Experimentally, Br4 Si1 (P21/c) at ambient pressure has a volume of 33.91 Å³/atom (147 K, diffraction). We ran r2SCAN+rVV10 on Br4 Si1 (I-42m) (at 4 gigapascals) and found that its V/N is 26.3 Å^3/atom. We ran DFT-HSE06 on Ba1 La1 Si2 Zn2 (P-3m1) (under biaxial strain of -2% in the (0001) plane) (remark: without LO-TO splitting) and found that its highest-frequency Γ mode without LO–TO splitting is 327 1/cm.